{"compound": "ordered Sr0.5Ca0.5F2", "space_group": "P4/mmm, #123", "system": "(101) slab, slab thickness = 6.5 Å", "method": "PBE+D3(BJ)", "ionization potential [eV]": 7.78}
{"compound": "ordered Mg0.5Zn0.5Cl2", "space_group": "C2/m, #12", "method": "MACE-MPA-0+D3(BJ) (machine-learned potential)", "modulus of rigidity (Hill average) [GPa]": 16.41, "Young's modulus (Voigt–Reuss–Hill average) [GPa]": 41.75}
{"compound": "WMoSTe3", "space_group": "P3m1, #156", "system": "neutral v_S defect, supercell size: 24 atoms", "method": "r2SCAN+rVV10", "remark": "doubtful", "net spin magnetisation per cell [μ_B]": 0.125, "maximum atom-resolved spin moment [μ_B]": 0.045}
{"compound": "zinc-blende Sn0.5Ge0.5", "system": "(110) slab, 6.6 Å layer with hydrogen surface passivation", "method": "DFT (PBE)", "calculated smallest valence-to-conduction band gap at the same k-point [eV]": 0.949}
{"compound": "InSbSeTe2", "space_group": "R3m, #160", "system": "2D form, 1-layer", "method": "DFT-LDA", "remark": "doubtful", "CBM depth below vacuum [eV]": 4.98}
{"compound": "NaKCl2", "space_group": "P4/mmm", "experimental value": "Na0.5K0.5Cl (alloy, Fm-3m): density = 2.0538 g/cm³ (X-ray density from lattice constant)", "method": "DFT (PBEsol)", "unit cell dimension a [Å]": 4.217, "c-axis lattice parameter [Å]": 5.959, "theoretical density [g cm⁻³]": 2.084, "mean nearest-neighbour (NN) spacing [Å]": 2.980, "average distance from Cl to its 6 nearest neighbors [Å]": 2.981}
{"compound": "Ga2Ta3", "space_group": "P4/mbm", "system": "(100) surface, 6.8 Å film", "method": "DFT (PBEsol)", "electron work function [eV]": 4.40}
{"compound": "TiTaSi4", "space_group": "F222", "system": "(110) surface, 8.3 Å film", "method": "r2SCAN meta-GGA", "electron work function [eV]": 4.23}
{"compound": "aluminium oxide", "space_group": "R3m, #160", "system": "neutral v_O defect (site 1 of 3), supercell size: 35 atoms", "experimental value": "undoped Al2O3 (α, R-3c): band gap = 8.7 eV (single crystal)", "method": "DFT (PBEsol)", "calculated largest energy gap near the Fermi level [eV]": 3.325, "calculated gap between the highest occupied and lowest unoccupied levels [eV]": 3.325}
{"compound": "rock-salt magnesia", "system": "(001) slab, slab thickness = 8.4 Å", "experimental value": "surface energy = 1.2 J/m² ((001) face, extrapolated to 0 K, cleavage or contact angle)", "method": "DFT (PBEsol)", "surface energy [J/m²]": 1.01}
{"compound": "rhombohedral germanium monotelluride", "experimental value": "a = 4.165, c = 10.67 Å (rhombohedral distorted rocksalt, 309 K, hexagonal setting, neutron powder diffraction)", "method": "r2SCAN meta-GGA", "unit cell dimension a [Å]": 4.187, "c-axis lattice parameter [Å]": 11.07}
{"compound": "In2AlPAs2", "space_group": "P3m1, #156", "system": "neutral v_In defect (next to 1 As and 3 P), supercell size: 24 atoms", "method": "DFT (PBE)", "average outward movement of the atoms coordinating the defect site [Å]": -0.166, "largest displacement of a host atom [Å]": 0.178}
{"compound": "Ti5Nb", "space_group": "Cm, #8", "system": "(010) slab, slab thickness = 7.1 Å", "method": "optB88-vdW", "electron work function [eV]": 3.52}
{"compound": "CoCuAl", "space_group": "F-43m, #216", "method": "DFT (PBEsol)", "formation energy [eV per atom]": 0.23}
{"compound": "ordered AlP0.5As0.5", "space_group": "P3m1, #156", "system": "(11-20) slab, slab thickness = 7.9 Å", "method": "DFT (PBE)", "ionization potential [eV]": 5.67}
{"compound": "Ge2CO2", "space_group": "I-4m2", "system": "sheet, 3 layers", "method": "HSE06@PBE", "calculated smallest valence-to-conduction band gap at the same k-point [eV]": 2.846}
{"compound": "ordered TiSi0.5Ge0.5", "space_group": "C2/m, #12", "method": "PET-MAD-S 1.6 (machine-learned potential)", "frequency of the lowest Γ-point optical mode (negative values denote imaginary frequencies) [cm^-1]": 61.69}
{"compound": "δ-AuSn", "system": "neutral v_Sn defect, supercell size: 32 atoms", "method": "DFT (PBE)", "electronic density of states near the Fermi level (within about 0.4 eV) [states/eV per atom]": 0.387}
{"compound": "edgarbaileyite (Hg6Si2O7)", "system": "Cd_Hg defect (site 2 of 2), doped with 16.7% cadmium", "method": "HSE06@PBE", "calculated largest energy gap near the Fermi level [eV]": 1.762, "calculated gap between the highest occupied and lowest unoccupied levels [eV]": 1.762}
{"compound": "ordered WS1.5Se0.5", "space_group": "Pmm2, #25", "system": "Re_W defect (site 3 of 4), 1 in every 8 substituted", "method": "PBE+D3(BJ)", "substitution energy [eV]": 1.81}
{"compound": "C54-titanium disilicide", "system": "(100) slab, slab thickness = 3.6 Å", "method": "PET-OMat-S (machine-learned potential)", "surface energy [J/m²]": 1.88}
{"compound": "Ga2AlP3", "space_group": "P3m1, #156", "system": "(11-20) slab, slab thickness = 5.7 Å", "method": "MS2", "CBM depth below vacuum [eV]": 5.12}
{"compound": "VInB2O6", "space_group": "R-3, #148", "method": "LDA+U", "net magnetic moment μ [μB per atom]": 0.20}
{"compound": "Ti3Zn3N", "space_group": "Fd-3m, #227", "method": "DFT (PBEsol)", "unit cell dimension a [Å]": 11.34}